cubic Y2O3 (Ia-3): theory against experiment

Grüneisen parameter at 300 K: measured: 1.164 (cubic, polycrystal, 298 K, resonance) | calculated: r2SCAN meta-GGA 1.28; r2SCAN, quasi-harmonic to first order 1.27
Debye temperature: measured: 460 K (approximate) | calculated: SCAN 494 K; vdW-DF3-opt2 485 K; BLYP 479 K; r2SCAN meta-GGA 490 K; PBE0 497 K; vdW-DF2 466 K; DFT (PBEsol) 482 K; DFT-LDA 490 K; r2SCAN+D3(BJ) 490.7 K; PBE+D3 477 K; r2SCAN+D3 490 K; HSE06 hybrid DFT 497 K; revPBE+D3 472 K; DFT (PBE) 478 K
Volume: measured: 14.81 Å³/atom (diffraction); 14.87 Å³/atom (diffraction) | calculated: r2SCAN+rVV10 14.82 Å³/atom; SevenNet-0 (machine-learned potential) 15.33 Å³/atom; revPBE+D3 14.89 Å³/atom; LC-ωPBE+SOC 14.85 Å³/atom; r2SCAN meta-GGA 14.93 Å³/atom; DFT (PBEsol) 14.64 Å³/atom; DFT-LDA 14.29 Å³/atom; PBE0 14.84 Å³/atom; r2SCAN+D4 14.84 Å³/atom; HSE06 hybrid DFT 14.84 Å³/atom; rev-vdW-DF2 14.93 Å³/atom; MS2 14.85 Å³/atom; r2SCAN, at 300 K with vibrations 15.07 Å³/atom; DFT (PBE) 15.14 Å³/atom